DFT results

Within r2SCAN meta-GGA, BaSiO<sub>3</sub> in No. 166 is found to have a static dielectric constant of 23.5. Experiment gives BaSiO3 (P212121) a static permittivity of 11.1 (polycrystal, 92.4% dense, Hakki-Coleman resonator). La<sub>3</sub>Tl<sub>3</sub>S<sub>3</sub>TeSe<sub>2</sub> in No. 8 (+3.6% shear strain between [100] and [010]) was studied in r2SCAN meta-GGA, where its static dielectric constant equals 21.4. Al<sub>6</sub>WO<sub>12</sub> in No. 148 (at 2 GPa) was studied in r2SCAN meta-GGA, where its static dielectric constant equals 19.9. Within DFT (PBEsol), MgSiPAs in I212121 (remark: doubtful) is found to have a static dielectric constant of 12.0. YSbO<sub>3</sub> in No. 160 was studied in DFT (PBEsol), where its static dielectric constant equals 8.8. Within r2SCAN meta-GGA, AgAlSeTe in I212121 is found to have a static dielectric constant of 9.2. LiBSe<sub>2</sub> in No. 122 was studied in DFT (PBEsol), where its static dielectric constant equals 8.5. ordered Cd<sub>0.5</sub>Mg<sub>0.5</sub>S in No. 31 (+2.4% uniaxial strain along [001]) was studied in DFT (PBEsol), where its static dielectric constant equals 8.0. BiSbO<sub>4</sub> in No. 88 was studied in DFT (PBEsol), where its static dielectric constant equals 34.8. Measurements on BiSbO4 (C2/c) find a static permittivity of 19.3 (powder, microwave dielectric measurement). ordered Cs<sub>1.25</sub>K<sub>0.75</sub>S<sub>0.5</sub>Se<sub>0.5</sub> in No. 8 (+1.2% uniaxial strain along [100]) was studied in DFT (PBEsol), where its static dielectric constant equals 7.2. As<sub>2</sub>O<sub>3</sub> in No. 159 (at 7.5 GPa) was studied in DFT (PBEsol), where its static dielectric constant equals 18.8. As measured, As2O3 (senarmontite type, Fd-3m) at ambient pressure has a static permittivity of 3.3. Within DFT (PBEsol), InGa2P3 in Cmc21 (+1.2% biaxial strain in the (100) plane) (remark: doubtful) is found to have a static dielectric constant of 13.2.